DFT results

CrN (space group I4/mmm, No. 139) by optB86b-vdW → bulk modulus B 269 GPa [experimental value: CrN (Pnma): bulk modulus = 243 GPa (zero-pressure modulus from compression)]
rock-salt TaC by LDA → bulk modulus B 360 GPa [experimental value: bulk modulus = 283 GPa (rock salt, single crystal, from measured single-crystal elastic constants)]
Na2Mg3Te4 (space group P-43m, No. 215) by LDA → bulk modulus B 30 GPa
WCu (space group Pm-3m, No. 221) by EAM (force field) (remark: doubtful: the cell is unstable against strain in DFT) → bulk modulus B 257 GPa
Na2Cd3Se4 (space group P-43m, No. 215) by PBEsol → bulk modulus B 36 GPa
NbGe2 (space group I4/mmm, No. 139) by PET-MAD-S 1.6 (machine-learned potential) → bulk modulus B 134 GPa
BaHfO2S (space group P4/mmm, No. 123), under an applied pressure of 3 GPa by PBE → bulk modulus B 128 GPa
GaAlP2 (space group R3m, No. 160) by PBE → bulk modulus B 80 GPa
WMoN2 (space group P3m1, No. 156) by PET-OMat-S (machine-learned potential) → bulk modulus B 367 GPa
Mn (space group Im-3m, No. 229) by MEAM (force field) → bulk modulus B 136 GPa [experimental value: Mn (I-43m): bulk modulus = 118 GPa (293 K)]
In3GaSe3S (space group P3m1, No. 156) by PBE+D3(BJ) → bulk modulus B 29 GPa
NaLaAsI (space group P4/mmm) by r²SCAN → bulk modulus B 43 GPa